Formula	Symmetry	Case	Method	Remark	Result	measured
V5Se4	I4/m	Pt substituting for V (12-fold site), 1 in 15	HISS	doubtful: a missing or small moment may come from starting with too little spin, or none	electronic DOS in a window of about ±0.4 eV centered on the Fermi energy 0.334 states/eV per atom	-
Al₃GaSc₁₂	P4/mmm	neutral Sc-site vacancy (site 3 of 5), 32 atoms per supercell, pure elements as reference	HSE06	doubtful: it includes the strain energy of another functional's geometry	defect formation energy 1.2 eV	-
TlLiCs₂Cl₆	Fm-3m	neutral Cs-site vacancy, calculated in a cell of 30 atoms	rMS-RPBEl	doubtful	net magnetic moment of the simulation cell (spin only) 0.992 Bohr magnetons	-
AlGa₄AsSb₄	Cm	neutral Sb on the Ga site (site 2 of 4), calculated in a cell of 30 atoms	evGW@r2SCAN	-	computed max. energy gap near E_F 0.483 eV	-
Pd₈Pt₄Ti₃Zr	I4/mmm	-	PBEsol	-	bulk modulus 224 GPa	-
magnesium carbodiimide (MgCN₂)	P6₃/mmc	(11-20) face, film thickness 8.1 Å	r2SCAN	-	computed E_g (direct) 3.687 eV	-
Sc₂Sb₂Se₃S₃	Pm	-	r2SCAN+rVV10	-	electron effective mass 0.70 m₀	-
ruthenium diboride (RuB₂)	-	(100) film, ~10 Å thick, outermost Ru replaced by Fe	r2SCAN+rVV10	-	work function 5.1 eV	-
ZnCoSb	F-43m	Pb dopant on a Sb site, 1 out of 8	LAK	-	electronic DOS in a window of about ±0.4 eV centered on the Fermi energy 0.713 states/eV per atom	-
reidite (zirconium orthosilicate)	-	-	DSH	-	computed max. energy gap near E_F 7.301 eV; computed electronic gap between occupied and empty levels 7.301 eV	ZrSiO4 (I41/amd): band gap = 7.1 eV (estimate from synchrotron-excited luminescence spectra)
PbB₂Se₄	I422	(100) face, film thickness 7.4 Å	r2SCAN+rVV10	-	specific surface energy 0.4 J/m²	-
Ga₃In	I4/mmm	(100) face, film thickness 10.2 Å	r2SCAN	-	mean nearest-neighbour (NN) spacing 2.897 angstrom; z_max − z_min of the slab's atomic positions 8.963 angstrom; shortest nearest-neighbor distance 2.791 angstrom	-
Ba₂PI	R-3m	neutral Ba-site vacancy, calculated in a cell of 28 atoms	PBEsol+SOC	-	net magnetic moment of the simulation cell (spin only) 1.996 Bohr magnetons; max. atomic spin moment m_s 0.207 Bohr magnetons; largest absolute orbital contribution to an atom's magnetic moment 0.002 Bohr magnetons	-
HfTaNb2C4	R3m	(11-20) surface, 4.8 Å film	r2SCAN	-	electronic DOS in a window of about ±0.2 eV centered on the Fermi energy 0.494 states/eV per atom	-
stannite AZTS	-	-	HSE06	-	computed max. energy gap near E_F 1.399 eV; computed electronic gap between occupied and empty levels 1.399 eV	-
MoWSTe₃	P3m1	P dopant on a S site (next to 3 Mo), 1 out of 6	r2SCAN+rVV10	-	lattice constant a 3.450 angstrom; c lattice constant 27.52 angstrom; ⟨d⟩ from the doped site to its 3 NNs 2.427 angstrom; per-atom volume change ΔV/V_0 0.151 %	-